First-principles data

Compound, Space group, System, Method, Remark, Result, measured
B1 barium sulfide, -, -, HSE, -, computed widest gap near the Fermi level 3.008 eV; computed gap between filled and empty levels 3.008 eV, band gap 3.8 eV (rock salt)
Y3Sc2InN6, P3m1, "Hf substituting for Sc (site 1 of 2), 1 in 6", GGA-PBEsol, -, computed widest gap near the Fermi level 0.349 eV; computed gap between filled and empty levels 0.000 eV, -
Al5PAs3Sb, R3m, -, PBE+D3(BJ), -, computed widest gap near the Fermi level 0.489 eV; computed gap between filled and empty levels 0.489 eV, -
cubic cadmium sulfide, F-43m, -, HSE06@PBE, -, computed widest gap near the Fermi level 2.044 eV; computed gap between filled and empty levels 2.044 eV, "band gap 2.5 eV (cubic, 298 K)"
Zn4SeS3, P-43m, -, HSE, -, computed widest gap near the Fermi level 3.035 eV; computed gap between filled and empty levels 3.035 eV, -
zinc blende SiGe, F-43m, "Sb_Si center, 1 out of 16", GFN1-xTB (tight binding), -, computed widest gap near the Fermi level 0.426 eV; computed gap between filled and empty levels 0.000 eV, "Si0.5Ge0.5 (alloy, amorphous): optical gap 1.45 eV (film, hydrogenated a-Si,Ge:H, about 50 at.% Ge, glow discharge, Tauc plot)"
Li3SrGaTe4, P-43m, -, GGA-PBE, -, computed widest gap near the Fermi level 0.719 eV; computed gap between filled and empty levels 0.719 eV, -
Ge3SiO8, Immm, "Vac_O[0] center (site 1 of 3), supercell of 36 atoms", PBE0@PBE, -, computed widest gap near the Fermi level 3.786 eV; computed gap between filled and empty levels 3.786 eV, -
CdZn3S3Te, P3m1, "As substituting for Te, 1 in 4", r²SCAN, "doubtful: the moment doesn't fit the electron count, so bands are partly filled on this k-mesh", computed widest gap near the Fermi level 0.545 eV; computed gap between filled and empty levels 0.000 eV, -
HfTi3O8, P2, "Vac_Ti[0] center (site 1 of 3), supercell of 24 atoms", GGA-PBEsol, doubtful, computed widest gap near the Fermi level 2.538 eV, -
Zn2Sn3O8, P63mc, "Sb_Zn center (4-fold site), 1 out of 4", r²SCAN, -, computed widest gap near the Fermi level 0.798 eV; computed gap between filled and empty levels 0.000 eV, -
HfZr3O8, I-42m, -, HSE06@PBE, -, computed widest gap near the Fermi level 6.158 eV; computed gap between filled and empty levels 6.158 eV, -
Janus SnSSe, P3m1, "P_Se center, doped with 11.1% phosphorus and biaxially strained by +0.75% in the (0001) plane", HSE, -, computed widest gap near the Fermi level 0.719 eV; computed gap between filled and empty levels 0.273 eV, "SnSSe (alloy, P-3m1): band gap 1.59 eV (nanostructure, diffuse reflectance)"
SnSi3O8, Cmmm, -, HSE, -, computed widest gap near the Fermi level 5.646 eV; computed gap between filled and empty levels 5.646 eV, -
SrCaO2, R-3m, -, HSE, -, computed widest gap near the Fermi level 4.926 eV; computed gap between filled and empty levels 4.926 eV, -
alpha-GeTe, R3m, -, r²SCAN, doubtful, computed widest gap near the Fermi level 0.789 eV; computed gap between filled and empty levels 0.789 eV, "optical gap 0.8 eV (crystalline, approximate absorption edge, probably Burstein-shifted above the true gap)"
InGaAl2O6, R3, "Ga_In[0] center, supercell of 40 atoms", GGA-PBE, -, computed widest gap near the Fermi level 3.267 eV; computed gap between filled and empty levels 3.267 eV, -
InGa2As3, Pm, -, HSE, -, computed widest gap near the Fermi level 0.812 eV; computed gap between filled and empty levels 0.812 eV, -
2H-molybdenum disulfide, -, -, HSE, -, computed widest gap near the Fermi level 1.342 eV; computed gap between filled and empty levels 1.342 eV, -
Al2O3 (alumina), R-3, "Vac_Al[0] center (site 3 of 3), supercell of 40 atoms", TPSS, -, computed widest gap near the Fermi level 5.446 eV; computed gap between filled and empty levels 0.181 eV, undoped Al2O3 (phase not stated): band gap 8.7 eV (approximate value)
Cd2MgZnTe4, I-4, "Au_Cd center (site 2 of 2), 1 out of 8", HSE, -, computed widest gap near the Fermi level 1.355 eV; computed gap between filled and empty levels 0.159 eV; largest spin moment on one atom 0.146 μB, -
KLiTe, P4/nmm, -, HSEsol, -, computed widest gap near the Fermi level 3.272 eV; computed gap between filled and empty levels 3.272 eV, -
GaAlN2, P3m1, "Vac_Ga[0] center, supercell of 36 atoms", HSE06@PBE, -, computed widest gap near the Fermi level 1.878 eV; computed gap between filled and empty levels 0.620 eV; net spin moment of the cell 3 μB; largest spin moment on one atom 0.230 μB, -
wurtzite aluminum nitride, P63mc, -, r²SCAN, -, computed widest gap near the Fermi level 4.912 eV; computed gap between filled and empty levels 4.912 eV, band gap 6.0 eV (hexagonal)
In2AlSb3, I-4m2, "Ga substituting for Al, 1 in 5", r²SCAN, -, computed widest gap near the Fermi level 0.483 eV; computed gap between filled and empty levels 0.483 eV, -
tetragonal lead titanate, P4mm, "Ta_Ti center, dopant: Ta, 25%", PBE+U, -, computed widest gap near the Fermi level 2.250 eV; computed gap between filled and empty levels 0.000 eV, -
Pt3PO4F3, R3, "N_O center (4-fold site), dopant: N, 25%", HSE, -, computed widest gap near the Fermi level 2.141 eV; computed gap between filled and empty levels 0.000 eV; net spin moment of the cell 1 μB; largest spin moment on one atom 0.261 μB, -
PbGe2SiO8, C2, "N substituting for O (site 4 of 4), 6.25% N", GGA-PBE, -, computed widest gap near the Fermi level 1.878 eV, -
chalcopyrite copper aluminum diselenide, I-42d, -, vdW-DF-cx, -, computed widest gap near the Fermi level 1.089 eV; computed gap between filled and empty levels 1.089 eV, "band gap 2.67 eV (chalcopyrite, 298 K)"
low cristobalite (silica), -, "Vac_Si[0] center, supercell of 24 atoms", HSE06@PBE, -, computed widest gap near the Fermi level 3.813 eV; computed gap between filled and empty levels 1.766 eV; net spin moment of the cell 4 μB; largest spin moment on one atom 0.561 μB, "undoped SiO2 (amorphous, fused silica): band gap 8.7 eV"
InGa2AlO6, Cm, -, HSE06@PBE, -, computed widest gap near the Fermi level 3.629 eV; computed gap between filled and empty levels 3.629 eV, -
In4GaSc3N8, P3m1, "neutral N vacancy (site 7 of 8), 48-atom cell", r²SCAN, -, computed widest gap near the Fermi level 0.776 eV; computed gap between filled and empty levels 0.000 eV, -